Crystal, Symmetry, Case, Method, Volume [Å³ per atom], observed
magnesium aluminum tin oxide (MgAl2SnO6), R3, under biaxial strain of +0.5% in the (0001) plane, DFT-PBEsol, 9.8, -
Al3PO7, R3m, -, r2SCAN+rVV10, 10.1, -
Ba2ScBiO6, R-3, +1% biaxial strain in the (0001) plane, DFT-PBEsol, 14.7, -
NaCdPS4, I-4, -, DFT-r2SCAN, 26.7, -
CaIrSn intermetallic, P4/nmm, under biaxial strain of -1.5% in the (001) plane, PET-OMat-S (machine-learned potential), 23.2, -
Sb2SnSe5, P1, -, rVV10, 33.3, -
CoAl2, Fm-3m, -, EAM (force field), 16.8, -
HfPbSe3Te, P3m1, under biaxial strain of +0.8% in the (0001) plane, SCAN+rVV10, 28.1, -
MgSn2S3, Immm, -, PET-OMAD-S (machine-learned potential), 21.8, -
cadmium titanium carbide (CdTi2C), R3m, -, PET-OMat-S (machine-learned potential), 15.2, -
AuCoP, F-43m, -, HSE12s, 16.1, -
calcium oxide (CaO), P63/mmc, -, DFT-r2SCAN, 13.7, "CaO (Fm-3m): volume 13.92 Å³/atom (298 K, diffraction)"
Ba3STe2, P-3m1, -, PET-OMAD-S (machine-learned potential), 38.2, -
Cd4Hg2S3TeSe2, Cm, -, HISS, 27.8, -
CdAlPSe, R3m, -, BEEF-vdW, 24.8, -
yttrium copper molybdenum oxide (YCuMo2O8), P-1, -, DFT-HSE06, 12.9, YCuMo2O8 (Pbca): volume 14.91 Å³/atom (diffraction)
FrLuSe2, P63/mmc, -, DFT-PBEsol, 30.7, -
tantalum tin lead selenide (Ta3Sn2PbSe6), P-62m, -, DFT-r2SCAN, 24.0, -
NbCo3 intermetallic, Fmmm, -, r2SCAN+rVV10, 12.1, -
ordered Cd0.25Hg0.25Zn0.5Se, I-4, -, DFT (LDA), 24.6, -
ordered NaGa0.5Al0.5O2, I-4, -, MACE-MPA-0 (machine-learned potential), 13.2, -
SnGe4C, P3m1, -, DFT-r2SCAN, 21.1, -
sodium selenide (NaSe3), Imm2, -, DFT-HSE06, 27.5, -
cadmium tin selenide (Cd4SnSe5), I4/mmm, -, r2SCAN+SOC, 23.7, -